DFT results

crystal	space group	case	method	cell volume per atom [Å³/atom]	measured
ScTlF4	P4/mmm	-	r2SCAN	18	-
SnHfSr2O6	Fm-3m	-	MACE-MPA-0 (machine-learned potential)	14	-
ordered Zr0.5Ti0.5Se2	P-4m2	-	PET-MAD-S 1.6 (machine-learned potential)	23	Zr0.5Ti0.5Se2 (P2/m): volume = 23.13 Å³/atom (diffraction)
α-LiFeO2-type InLiO2	-	-	PET-OMat-S (machine-learned potential)	11	-
TaTiGe4	F222	-0.5% (100) biaxial strain	MACE-MPA-0 (machine-learned potential)	16	-
In3AlN4	R3m	+1.6% biaxial strain in the (0001) plane	CHGNet 0.3.0+D3(BJ) (machine-learned potential)	15	-
orthorhombic Ti2La2O7	Cmc21	+2% (001) biaxial strain	PET-MAD-S 1.6 (machine-learned potential)	13	unstrained Ti2La2O7 (P21): volume = 12.65 Å³/atom (diffraction)
PdKCsF6	F-43m	-	PBE	20	-
PdNiSi2	Pmn21	-1% uniaxial strain along [001]	PBEsol	13	-
luzonite-type In0.75Ga0.25As	P-43m	-	MACE-MPA-0 (machine-learned potential)	28	-
TaAs	F-43m	-	r2SCAN	24	-
ordered Sn0.5Ge0.5	P3m1	+1% (0001) biaxial strain	r2SCAN	29	-
Ti2LaKO6	P4/mmm	-	LDA	12	-
Sb2Se2Te	R3m	-2% (0001) biaxial strain	PBE+D3	28	unstrained Sb2Se2Te (R3m): volume = 28.79 Å³/atom (diffraction)
MoTiN2	P-6m2	-0.5% (0001) biaxial strain	PBEsol	10	-
GaCa3N3	P4/mmm	-	PBEsol	16	-